Q: What does HSEsol give for a two-dimensional structure of SnSSe?
A: The computed smallest direct gap is 2.137 eV.

Task: estimate the optB88-vdW result for ordered ZnSn0.5Ge0.5O3 (R3) (+2.4% biaxial strain in the (0001) plane).
Answer: computed smallest direct gap 1.247 eV

Task: estimate the HSE06@PBE result for NaZnAs (P4/nmm) (+1.5% biaxial strain in the (001) plane).
Answer: computed smallest direct gap 1.171 eV

Task: estimate the GGA-PBE result for Ga4Al2P5As (Pmm2).
Answer: computed smallest direct gap 1.585 eV

Task: estimate the PBE0 result for ScHO2 (Cmc2_1).
Answer: computed smallest direct gap 7.054 eV

Task: estimate the HSE06 hybrid DFT result for ordered Ga0.2Al0.8P (I-4m2) (+0.5% biaxial strain in the (001) plane).
Answer: computed smallest direct gap 2.364 eV

Q: What does r2SCAN meta-GGA give for Sc2TaVO8 (I-4) (+1.5% biaxial strain in the (001) plane)?
A: The computed smallest direct gap is 2.841 eV.

Task: estimate the r2SCAN meta-GGA result for YBiO2Te (I4mm).
Answer: computed smallest direct gap 1.756 eV

Task: estimate the GGA-PBE result for ScIn2AlO6 (R3) (+2% uniaxial strain along [0001], other dimensions held).
Answer: computed smallest direct gap 2.177 eV

Task: estimate the SCAN result for rhombohedral barium titanium oxide (R3m) (-0.8% biaxial strain in the (10-10) plane).
Answer: computed smallest direct gap 3.315 eV
When unstrained BaTiO3 (tetragonal, P4mm) is measured, the smallest direct gap is 3.13 eV (single crystal, 298 K, from k^2 extrapolation, optical absorption edge).

Task: estimate the rev-vdW-DF2 result for 2H-tungsten(IV) selenide (P6_3/mmc).
Answer: computed smallest direct gap 1.515 eV
In experiments on it, the smallest direct gap is 1.62 eV (spectroscopic ellipsometry).

Q: What does WC give for Zn2GaAl3O8 (R-3m)?
A: The computed smallest direct gap is 3.539 eV.

Task: estimate the GW (G0W0@PBE) result for alpha-caesium chloride (+1.5% biaxial strain in the (001) plane).
Answer: computed smallest direct gap 7.332 eV
Experimentally, unstrained CsCl (Pm-3m) has a band gap of 8.3 eV.

Q: What does rev-vdW-DF2 give for ordered Ba0.5Sr0.5HfO3 (P4/mmm) (+1.2% shear strain between [110] and [001])?
A: The computed smallest direct gap is 3.978 eV.

Q: What does r2SCAN meta-GGA give for Al4SnO8 (C2/m)?
A: The computed smallest direct gap is 4.377 eV.

Q: What does PBE0 give for MgScS2I (I-4m2) (-1.5% biaxial strain in the (001) plane)?
A: The computed smallest direct gap is 3.994 eV.

Q: What does GW (G0W0@LDA) give for rock-salt NaBr (Fm-3m)?
A: The computed smallest direct gap is 6.483 eV.
As measured, it has a band gap of 7.5 eV (rock-salt, approximate).

Q: What does HSE06 hybrid DFT give for SnSi3Ge4 (P-43m)?
A: The computed smallest direct gap is 0.816 eV.

Q: What does GW (G0W0@PBE) give for WZ gallium(III) arsenide (+1.5% biaxial strain in the (0001) plane, other dimensions held)?
A: The computed smallest direct gap is 0.975 eV.
Measurements on unstrained GaAs (sphalerite, F-43m) find a band gap of 1.43 eV (at Γ).

Task: estimate the r2SCAN meta-GGA result for Ba2ZrSnO6 (P4/mmm).
Answer: computed smallest direct gap 3.233 eV
Experimentally, BaZr0.5Sn0.5O3 (alloy, Pm-3m) has a band gap of 4.2 eV (UV-vis diffuse reflectance at room temperature).

Task: estimate the GGA-PBE result for alpha-iron sesquioxide (remark: doubtful: the run may have ended in a false, metastable or unconverged electronic or spin state).
Answer: computed smallest direct gap 0.399 eV
In the lab, Fe2O3 (R-3c) shows a smallest direct gap of 2.58 eV (corundum, photoelectrochemical spectral response).

Q: What does DFT-LDA give for AlLuO3 (P2_1/m)?
A: The computed smallest direct gap is 3.593 eV.

Q: What does HSE06@PBE give for hexagonal yttrium(III) oxide (P-3m1)?
A: The computed smallest direct gap is 6.362 eV.
As measured, Y2O3 (Ia-3) has a band gap of 5.6 eV (approximate value).

Q: What does r2SCAN meta-GGA give for In3AlP3Sb (Amm2)?
A: The computed smallest direct gap is 0.666 eV.